An Al substitutional on Si in stannite Cu₂HgSiTe₄ (1 in 4) was studied in PBEsol, where its lattice constant a equals 6.095 Å, its lattice constant c equals 11.91 Å, its mean distance from the doped site to its 4 nearest neighbours equals 2.618 Å and its change in volume per atom equals 0.703 %. A two-dimensional structure of BiSbI₆ was studied in PBE, where its lattice constant a equals 7.744 Å, its mean distance to the nearest neighbour equals 3.068 Å, its height between the outermost atoms equals 3.611 Å and its mean distance from I to its 2 nearest neighbours equals 3.090 Å. Within LDA, a Sc substitutional on Ti in strontium titanium oxide SrTiO₃ [P4mm] (12.5% Sc) (remark: doubtful: the cells may differ in a second way, such as a distortion that only some of them made, so their differences needn't come from the stated change) is found to have a lattice constant a of 3.873 Å, a lattice constant c of 3.890 Å, a mean distance from the doped site to its 6 nearest neighbours of 2.020 Å and a change in volume per atom of 1.612 %. Within PBEsol, the cesium tin chloride Cs₂SnCl₆ [I4/mmm] is found to have a lattice constant a of 7.303 Å, a lattice constant c of 10.32 Å, a density of 3.602 g/cm³, a mean distance to the nearest neighbour of 2.716 Å and a mean distance from Sn to its 6 nearest neighbours of 2.449 Å. A Cd substitutional on In in 2H-CuInO₂ (1 in 8) was studied in PBEsol, where its lattice constant a equals 3.317 Å, its lattice constant c equals 11.56 Å, its mean distance from the doped site to its 6 nearest neighbours equals 2.284 Å and its change in volume per atom equals 0.602 %. Within PBEsol, a Be substitutional on Ga in CuAu-ordered GaAs₀.₅Sb₀.₅ (1 in 16) is found to have a lattice constant a of 4.143 Å, a lattice constant c of 5.876 Å, a mean distance from the doped site to its 4 nearest neighbours of 2.361 Å and a change in volume per atom of -2.094 %. Within r2SCAN, La₂Ti₂SiO₉ [C2/m] is found to have a lattice constant a of 17.04 Å, a lattice constant b of 5.754 Å, a lattice constant c of 7.644 Å and a β of the conventional cell of 111.2 °. Experimentally, La2Ti2SiO9 (C2/m) has a = 17.029, b = 5.742, c = 7.631 Å (diffraction structure determination, on the paper's own axes). Within PBEsol, a C substitutional on N in w-BN (4.17% C) is found to have a lattice constant a of 2.547 Å, a lattice constant c of 4.217 Å, a mean distance from the doped site to its 4 nearest neighbours of 1.577 Å and a change in volume per atom of 0.599 %.